Simulation summary

[r2SCAN+U] FeZrF6 in P-1: average volume per atom = 16 Å3/atom
[r2SCAN+U] KFeOF2 in Cm: average volume per atom = 13 Å3/atom
[r²SCAN] Ni6Be3Si2 in R-3m: average volume per atom = 10 Å3/atom
[r2SCAN+U] Yb2VO4 in P21/c: average volume per atom = 12 Å3/atom
[r²SCAN] Li3ScO2(N3)2 in C2/m: average volume per atom = 10 Å3/atom
[r²SCAN] LiMn2CuAs2 in P-4m2: average volume per atom = 17 Å3/atom
[r2SCANh] Na3AlP2 in Ibam: average volume per atom = 22 Å3/atom; vs measured: volume 22.63 Å³/atom (diffraction)
[r²SCAN] BaBe2(BO3)2 in C2: average volume per atom = 11 Å3/atom; vs measured: BaBe2(BO3)2 (Fddd): volume 10.89 Å³/atom (diffraction)
[r2SCAN+U] Ba2LuFe3O8 in P4/mmm: average volume per atom = 13 Å3/atom
[r²SCAN] La2GaGe2 in Immm: average volume per atom = 25 Å3/atom
[r²SCAN] CaZn9O10 in Cm: average volume per atom = 12 Å3/atom
[r²SCAN] Na3LuSnO5 in C2/m: average volume per atom = 12 Å3/atom